Calculated properties

Calculations on tetragonal CaZn2Al2 [#139] with r²SCAN yield a volume of 19.0 Å³/atom.

With r²SCAN, we obtain for ZnIn8Pb2 [P4/mmm] a volume of 26.8 Å³/atom.

Calculations on orthorhombic CuRhTe [#62] with r2SCAN+rVV10 yield a volume of 16.3 Å³/atom.

Calculations on monoclinic Pb2InPaS6 [#14] with GGA-PBEsol yield a volume of 24.1 Å³/atom.

With GGA-PBEsol, we obtain for monoclinic Ti4Ir3 [#12] a volume of 14.8 Å³/atom.

Calculations on cubic SrGe2Br6 [#205] with HSE06 yield a volume of 43.6 Å³/atom.

Experimentally, PbZrO3 (Pbam) has a volume of 14.27 Å³/atom (100 K, diffraction). Calculations on PbZrO3 [P21/c] with HSE06 yield a volume of 16.4 Å³/atom.

With r²SCAN, we obtain for orthorhombic Th3PaC4 [#42] a volume of 18.6 Å³/atom.

Calculations on HfAs2O7 [P21/c] with HSE06 yield a volume of 16.4 Å³/atom.

With HSE06, we obtain for half-Heusler ScNiSb [#216] a volume of 18.6 Å³/atom.

With HSE06, we obtain for InRhTeO6 [P42nm] a volume of 11.5 Å³/atom.

Calculations on trigonal Li4Ag2Te3 [#164] with r2SCAN+D4 yield a volume of 23.2 Å³/atom.

With rev-vdW-DF2, we obtain for orthorhombic Sr2Te5F2 [#63] a volume of 28.5 Å³/atom.

With r2SCAN+rVV10, we obtain for trigonal MgSb2I2 [#164] a volume of 35.3 Å³/atom.

With r²SCAN, we obtain for Ca5MgZn8O2N8 [R-3m] a volume of 12.2 Å³/atom.

With r²SCAN, we obtain for hexagonal ScTc2 [#194] a volume of 16.8 Å³/atom.